First-principles data

Crystal & Symmetry & Case & Functional & Remark & Result & observed \\
\hline
Ir$_{2}$BeAl & #225 & - & RPA on RPBE's orbitals, for r2SCAN's lowest face & - & surface energy γ (RPA) 2.90 J m-2 & - \\
Er$_{4}$CuS$_{3}$ & #221 & (100) facet & r²SCAN & - & surface energy per unit area 0.83 J m-2 & - \\
Ba$_{2}$HfO$_{4}$ & #55 & - & r2SCAN+rVV10 & - & theoretical density 7.38 g/cm³; energy above the lowest-energy combination of other phases 145 meV per atom; cohesive energy (E$_{coh}$) 6.56 eV per atom & - \\
Li4HfTe4 & I-42m & (001) surface & r2SCAN+rVV10 & - & VBM depth below vacuum 6.44 eV & - \\
La$_{16}$CoO$_{16}$Se$_{3}$S$_{8}$ & #8 & (001) facet & r²SCAN & - & surface energy per unit area 0.76 J m-2 & - \\
Ca$_{16}$InV$_{15}$O$_{48}$ & #2 & - & r2SCAN+U & - & modulus of rigidity 100 GPa; E-modulus 254 GPa & - \\
BiInTe3 & P21/m & (101) surface & the study of adsorption in HSE06+D4 (starting from r2SCAN+rVV10's structures) & - & ΔE$_{ads}$(CO) at the HSE06-D4 level -0.17 eV & - \\
hexagonal Li2O2 & P63/mmc & - & r²SCAN & - & mean atomic volume 8.0 Å³ per atom & volume 8.47 Å³/atom (diffraction) \\
LaNiGe$_{2}$ & #63 & - & r²SCAN & - & formation energy from the elements -0.81 eV per atom & - \\
Bi2MoO6 & Pca21 & - & HSE06 & - & calculated band gap E$_{g}$ 3.10 eV & band gap 2.64 eV (orthorhombic gamma (Aurivillius), powder, UV-visible diffuse reflectance) \\
SrRh & #166 & - & r²SCAN & - & theoretical density 4.77 g/cm³; energy above the lowest-energy combination of other phases 12 meV per atom; cohesive energy (E$_{coh}$) 3.85 eV per atom; N(E$_{F}$) 0.88 per eV per atom & - \\
YMg$_{3}$Ni & #63 & - & r2SCAN+rVV10 & - & theoretical density 3.37 g/cm³; energy above the lowest-energy combination of other phases 1 meV per atom; cohesive energy (E$_{coh}$) 3.11 eV per atom; N(E$_{F}$) 0.44 per eV per atom & - \\
Ni$_{2}$GaGe$_{3}$ & #160 & - & r²SCAN & - & mean atomic volume 15.0 Å³ per atom & - \\
SmTiO3Cl & C2/m & (001) surface & r²SCAN & 4f levels left out & VBM depth below vacuum 7.63 eV & - \\
Hg8Bi & P-1 & - & r2SCAN+rVV10 & - & magnetic moment 0.00 μB/atom & - \\
Ti$_{5}$In$_{2}$Al & #140 & - & r2SCAN+rVV10 & - & bulk modulus B 111 GPa & - \\
Hg$_{2}$CdTe$_{2}$Se & #36 & (010) facet & r2SCAN+rVV10 & - & surface energy per unit area 0.28 J m-2 & - \\
SrCa$_{2}$P$_{2}$ & #164 & - & HSE06 & - & lowest E$_{f}$ (antisite pair) 0.58 eV & - \\
KGaGeSe$_{4}$ & #58 & - & r2SCAN+rVV10 & - & bulk modulus B 19 GPa & - \\
In2Te2Se & Cc & - & DD-RSH-CAM with spin-orbit coupling & - & calculated DD-RSH-CAM minimum direct gap minus fundamental gap 0.00 eV & - \\
Ta9VO25 & I-4 & Zr on Ta's site & r2SCAN, against HSE06's band edges & - & donor CTL below the CB minimum 3.06 eV; depth of the defect's deepest level from the nearer band edge 0.99 eV; acceptor transition level relative to the valence band maximum 0.99 eV & - \\
Ca$_{4}$Mg$_{3}$H$_{14}$ & #189 & (11$\bar{2}$3) facet & r²SCAN & - & surface energy per unit area 0.73 J m-2 & - \\
Mg$_{2}$In$_{6}$Sn & #12 & - & r2SCAN+rVV10 & - & magnetic moment 0.00 μB/atom & - \\
Ba(SCN)Cl & #11 & - & r²SCAN & - & theoretical density 3.26 g/cm³; energy above the lowest-energy combination of other phases 80 meV per atom; cohesive energy (E$_{coh}$) 5.05 eV per atom & - \\